With PBE0, we obtain for tetragonal SrC2 (+1% biaxial strain parallel to (100), zero out-of-plane strain) a computed band gap of 3.7 eV. Calculations on Al2BAs3 in P3m1 with MN12-SX yield a computed band gap of 1.2 eV. Calculations on TiNiSi4 in R-3m (+1.5% [11-20] uniaxial strain, lateral dimensions fixed) with PET-OMat-S (machine-learned potential) yield a strain-induced change in total energy of 1.937 meV/atom and a uniaxial stress (+ tensile, − compressive) of 2.741 GPa. With r2SCAN meta-GGA, we obtain for Hf4Si3Ge in Pm (on the lattice of Pt4Si3Ge) a lowest q = 0 optical phonon frequency ν_opt (minus sign if imaginary) of 72.97 cm⁻¹. Calculations on K2SrO2 in P-3m1 with WC yield a computed band gap of 0.6 eV. With PET-OMAD-S (machine-learned potential), we obtain for CdAl2Te4 in I422 a heat of formation of -0.2 eV/atom. Calculations on FeCd2Ag in P4/mmm ((001) biaxial strain, ε = +2%) with r2SCAN meta-GGA yield a volume per atom of 18 Å^3/atom. Calculations on NiAgIn4 in P4/mmm with AM05 yield a volume per atom of 21 Å^3/atom. With HSE06+D3(BJ), we obtain for N4S5 in P21 a computed band gap of 1.7 eV. With PBEsol+SOC, we obtain for Sc3Sn in P63/mmc a D(E) averaged from about 0.2 eV below to about 0.2 eV above EF of 1.816 states/eV per atom. Calculations on NiFe5 in P2/m with HSE06 hybrid DFT yield a D(E) averaged from about 0.2 eV below to about 0.2 eV above EF of 0.378 states/eV per atom, a spin polarisation of the electronic states near the Fermi level of -46.23 % and a largest atomic spin magnetic moment of 3.199 μ_B. Calculations on NaBiTi2O6 in Imm2 with r2SCAN meta-GGA yield an orientationally averaged electronic relative permittivity εr,∞ of 6.368 and a polarization-averaged long-wavelength refractive index of 2.523. When NaBiTi2O6 (alloy, R3c) is measured, the refractive index is 2.321 (film, transmission fringes). Calculations on Ca2LaGaN in P4/mmm with rev-vdW-DF2 yield a volume per atom of 24 Å^3/atom. Calculations on Y2Pt3AuAl2 in P3m1 with HSE06 hybrid DFT yield a D(E) averaged from about 0.2 eV below to about 0.2 eV above EF of 0.479 states/eV per atom. Calculations on LuScIn4S8 in C2/m ((010) biaxial strain, ε = -2%) with PET-OMAD-S (machine-learned potential) (remark: without LO-TO splitting) yield a highest optical phonon frequency at Γ of 297 cm⁻¹. With DFT (PBEsol), we obtain for SrPdSi in P63/mmc a heat of formation of -0.7 eV/atom. With MACE-MPA-0 (machine-learned potential), we obtain for high-temperature hexagonal BaAl2O4 (remark: without LO-TO splitting) a highest optical phonon frequency at Γ of 939 cm⁻¹. Calculations on I8BrCl3 in P1 with r2SCAN+D3(BJ) (remark: doubtful: it relaxed to a cell whose proportions differ from the given one's by over 8%) yield an ε(0) of 17. With HSE06 hybrid DFT, we obtain for RhPdZnAl in P4mm (+1.5% uniaxial strain along [110]) a computed band gap of 0.0 eV. Calculations on Li5Pd in P-62m with PET-MAD-S 1.6 (machine-learned potential) yield a lowest q = 0 optical phonon frequency ν_opt (minus sign if imaginary) of 132.0 cm⁻¹. Calculations on VNi in P21/m (+0.8% uniaxial strain parallel to [010]) with r2SCAN meta-GGA yield a volume per atom of 12 Å^3/atom. Calculations on Cd3Ga2 in P-3m1 with HISS+SOC yield a computed band gap of 0.0 eV. Calculations on AlGa2PAs2 in I-4m2 with HSE06 hybrid DFT yield a highest Γ-point phonon frequency of the simulation cell of 397.8 cm⁻¹. Calculations on InCdF3 in Pm-3m with DFT-LDA yield a CBM effective mass of 0.53 m_e. Calculations on In2GaAsBi2 in Cm with PBEsol+D3(BJ) yield a D(E) averaged from about 0.2 eV below to about 0.2 eV above EF of 0.409 states/eV per atom. Calculations on RhCu2Al4 in R-3m with r2SCAN+SOC yield a D(E) averaged from about 0.2 eV below to about 0.2 eV above EF of 0.419 states/eV per atom. With r2SCAN+SOC, we obtain for Zn7Sb in P-6m2 a volume per atom of 17 Å^3/atom. Calculations on ordered Mg0.5Zn0.5O in P63mc with DFT (PBEsol) yield a computed minimum vertical band gap of 1.625 eV. Experimentally, Mg0.5Zn0.5O (alloy, P63mc) has a band gap of 4.5 eV (film). Calculations on PdRh3 in P-6m2 with HSE06 hybrid DFT yield a computed band gap of 0.0 eV. Calculations on ordered Ga0.25Al0.75As0.5Sb0.5 in P3m1 with HSE06 hybrid DFT yield a computed minimum vertical band gap of 0.424 eV and a hole eff. mass (directional harmonic avg.) of 0.203 m_e. Calculations on ordered Cd0.25Hg0.25Zn0.5Se in P-42m with MS-B86bl yield a volume per atom of 26 Å^3/atom. Calculations on Pb3P4 in P-43m with DFT (PBEsol) yield a D(E) averaged from about 0.2 eV below to about 0.2 eV above EF of 0.190 states/eV per atom, a shear modulus (VRH average) of 16.25 GPa, an E_VRH of 37.37 GPa, an elastic stiffness constant C11 of 35.56 GPa, an elastic stiffness constant C12 of 8.91 GPa and an elastic stiffness constant C44 of 18.55 GPa.